cubic Mg3NiO4 in No. 221, uniaxially strained by -3% along [110] / SCAN+rVV10 / magnetic moment: 0.00 μ_B/atom
LaNiO2 in P4/mmm / r2SCAN+rVV10 / magnetic moment: 0.23 μ_B/atom
InMnSn in P4/nmm / HSE12s / magnetic moment: 1.43 μ_B/atom
trigonal NbVS3Te in No. 156 / optB88-vdW / magnetic moment: 0.13 μ_B/atom
tetragonal CrMoPd8 in No. 83 / r2SCAN meta-GGA (remark: not the ground state) / magnetic moment: 0.31 μ_B/atom
cubic CrFe4Cu in No. 216 / GGA-PBEsol (remark: doubtful) / magnetic moment: 0.79 μ_B/atom
cubic MnRhPtZn in No. 216 / WC / magnetic moment: 1.05 μ_B/atom
ErTlSe2 in R-3m / HSE06 hybrid DFT / magnetic moment: 0.75 μ_B/atom
Au8MnCu3 in C2/m / r2SCAN meta-GGA / magnetic moment: 0.38 μ_B/atom
cubic ErMnCo4 in No. 216 / r2SCAN meta-GGA / magnetic moment: 2.21 μ_B/atom
rhombohedral LaFeO3, uniaxially strained by -2% along [0001] / r2SCAN meta-GGA / magnetic moment: 0.98 μ_B/atom [experimental value: unstrained LaFeO3 (orthorhombic perovskite, Pnma): saturation moment per atom 0.0088 μB (single crystal, in a saturating field, weak ferromagnetic moment of canted antiferromagnet, bulk)]
monoclinic FeCo2Pt6Ni3 in No. 12 / GGA-PBEsol / magnetic moment: 0.96 μ_B/atom
1T-VSe2 / r2SCAN meta-GGA / magnetic moment: 0.35 μ_B/atom
cubic Nb2CrMn in No. 225, lattice parameters set to Nb2CrRu values / r2SCAN-L / magnetic moment: 0.16 μ_B/atom
Gd3ScC in Pm-3m, on the lattice of Gd3ScO / HSE06 hybrid DFT (remark: doubtful) / magnetic moment: 4.69 μ_B/atom
triclinic CuSeO3 in No. 2 / DFT-LDA (remark: not the ground state) / magnetic moment: 0.20 μ_B/atom [experimental value: CuSeO3 (Pnma): saturation moment per atom 0.16 μB (powder, SQUID magnetometry in 1 T)]
tetragonal Cs2NiF5 in No. 123, uniaxial [001] strain of -3.6%, laterally clamped / PBEsol+U / magnetic moment: 0.00 μ_B/atom
AlB2-type MnB2 / EV93 / magnetic moment: 0.00 μ_B/atom [experimental value: saturation moment per atom 0.19 μB (per Mn atom, corrected for Mn3B4 impurity)]
MnIrPtAu in Pmmm / GGA-PBEsol (remark: not the ground state) / magnetic moment: 0.97 μ_B/atom
tetragonal MoCuNi2 in No. 139, lattice parameters set to MoPtNi2 values / rev-vdW-DF2 / magnetic moment: 0.00 μ_B/atom
Ba2SrRuO6 in I4/m, -1% biaxial strain in the (001) plane / vdW-DF2 (remark: not the ground state) / magnetic moment: 0.20 μ_B/atom
MgMn3STe3 in Amm2 / LAK (remark: not the ground state) / magnetic moment: 1.88 μ_B/atom
cubic K2BiRuO6 in No. 225 / BLYP / magnetic moment: 0.09 μ_B/atom
CrS2 in P-3m1 / HSE06 hybrid DFT / magnetic moment: 0.74 μ_B/atom